First-principles data

MACE-MPA-0 (machine-learned potential) run on CuHgInTe2S (space group P1, No. 1) finished: formation energy = -0.3 eV/atom
r2SCAN run on CrPb2 (space group I4/mmm, No. 139) (remark: not the ground state) finished: lowest optical phonon at the zone centre (negative if imaginary) = 46.29 cm⁻¹
PBEsol run on BaCaSiBi (space group Pmmm) finished: formation energy = -0.4 eV/atom
PBEsol+U run on Cu2GaAlSe4 (space group I-4) finished: calculated smallest direct gap = 0.970 eV
r2SCAN run on InGaAlSb3 (space group Imm2, No. 44) finished: calculated band gap = 0.6 eV
PBEsol run on MnZnP2O7 (space group C2, No. 5) finished: elastic Debye temperature = 496.5 K
PBEsol run on Mg3Cd3Se5Te (space group P3m1) finished: formation energy = -0.8 eV/atom
LDA run on Be2Zn2Te3S (space group Pm, No. 6) finished: calculated band gap = 1.1 eV
r2SCAN+D3(BJ) run on TiAl3-type VPt3 finished: density of states within about 0.2 eV of the Fermi level = 0.747 states/eV per atom, mean Fermi velocity = 4.043 10⁵ m/s, spin polarisation near the Fermi level = 41.24 %, largest spin moment on one atom = 1.274 μB; vs experiment: VPt3 (phase not stated): ordered moment 1 μB (for V, 1.7 K, atomically ordered)
MACE-MPA-0 (machine-learned potential) run on CaInO2I (space group C2/m, No. 12) (remark: without LO-TO splitting) finished: highest zone-center phonon frequency = 511 cm-1
HSE06+BSE run on K2NaNbO4 (space group I-4, No. 82) finished: binding energy of the lowest direct exciton = 1.712 eV, energy of the lowest bright exciton = 4.166 eV, refractive index at 589 nm with excitons = 1.722
AM05+SOC run on Sc2GaAl (space group Fm-3m, No. 225) finished: density of states within about 0.2 eV of the Fermi level = 0.457 states/eV per atom
HSE06+BSE run on SnPb2SiO8 (space group Immm, No. 71), lattice parameters set to SnGe2SiO8 values finished: refractive index at 589 nm with excitons = 2.023
rVV10 run on HfSn3SSe7 (space group P3m1, No. 156), (0001)-plane biaxial strain: -1.2% finished: lowest optical phonon at the zone centre (negative if imaginary) = 14.67 cm⁻¹
r2SCAN run on In7Sn2 (space group P-31m, No. 162) finished: lattice constant a = 5.859 Å, lattice constant c = 8.029 Å, density = 7.243 g/cm³, mean distance to the nearest neighbour = 3.309 Å, shortest distance from Sn to its first shell of neighbours = 3.309 Å, longest distance from Sn to its first shell of neighbours = 3.383 Å
PET-OMat-S (machine-learned potential) run on Ta3Co2Cu (space group P-3m1, No. 164) finished: bulk modulus = 188 GPa
r2SCAN+SOC run on AgCNS (space group R3m), +1% uniaxial strain along [1-100] finished: calculated band gap = 2.5 eV; vs experiment: AgCNS (C2/c): band gap 3.4 eV (powder, nanostructure, diffuse reflectance)
r2SCAN run on Ti3Ag (space group P4/mmm, No. 123) finished: density = 6.113 g/cm³, mean distance to the nearest neighbour = 2.865 Å, lattice constant a = 2.911 Å, lattice constant c = 8.059 Å, mean distance from the Ag site to its 12 nearest neighbours = 2.912 Å; vs experiment: a = 4.187, c = 3.95 Å (diffraction)
r2SCAN run on A15 Nb3Au, (110)-plane biaxial strain: +1% finished: density of states within about 0.2 eV of the Fermi level = 1.413 states/eV per atom, energy relative to the unstrained cell = 2.825 meV/atom, mean in-plane stress, positive in tension = 2.580 GPa
PET-MAD-S 1.6+D3(BJ) (machine-learned potential) run on LuIn2Ga2N5 (space group Imm2, No. 44) (remark: without LO-TO splitting) finished: highest zone-center phonon frequency = 659 cm-1
r2SCAN-L run on NiCoO2 (space group R-3m, No. 166), (0001)-plane biaxial strain: +2.4% finished: density of states within about 0.2 eV of the Fermi level = 0.283 states/eV per atom, mean Fermi velocity = 3.088 10⁵ m/s, energy relative to the unstrained cell = 9.805 meV/atom, mean in-plane stress, positive in tension = 7.235 GPa
MS0 run on TiAuCl6 (space group P-1, No. 2) (remark: doubtful: it includes the strain energy of another functional's geometry) finished: formation energy = -1.0 eV/atom
HSE06 run on Cs2WO4 (space group I-42m, No. 121) finished: lowest optical phonon at the zone centre (negative if imaginary) = 37.46 cm⁻¹
BEEF-vdW run on Cs2HgI (space group Cmcm, No. 63) finished: formation energy = -1.0 eV/atom
PBEsol run on Pd2Si (space group P-62m) finished: formation energy = -0.8 eV/atom; vs experiment: formation enthalpy -240 kJ/mol (298 K)
revTPSS run on Ca2Al3Ge (space group P-6m2, No. 187) finished: density of states within about 0.2 eV of the Fermi level = 0.478 states/eV per atom
r2SCAN run on Cd2MnS3 (space group P6_3mc, No. 186), (11-20)-plane biaxial strain: +3% (remark: not the ground state; without LO-TO splitting) finished: highest zone-center phonon frequency = 312 cm-1
SevenNet-0 (machine-learned potential) run on PNbO4 (space group I41/a) finished: lowest optical phonon at the zone centre (negative if imaginary) = 76.42 cm⁻¹
rVV10 run on Mo2TiS3Se3 (space group P3m1, No. 156) finished: formation energy = -0.8 eV/atom
HSE06 run on Mo3Rh2Co (space group P-6m2, No. 187), under an applied pressure of 8 GPa finished: density of states within about 0.2 eV of the Fermi level = 0.720 states/eV per atom, spin polarisation near the Fermi level = -4.88 %
PBEsol run on MgZn3Se4 (space group P-43m, No. 215) finished: static dielectric constant = 9
SCAN run on LiTaN2 (space group I-42d, No. 122) finished: volume = 13 Å³/atom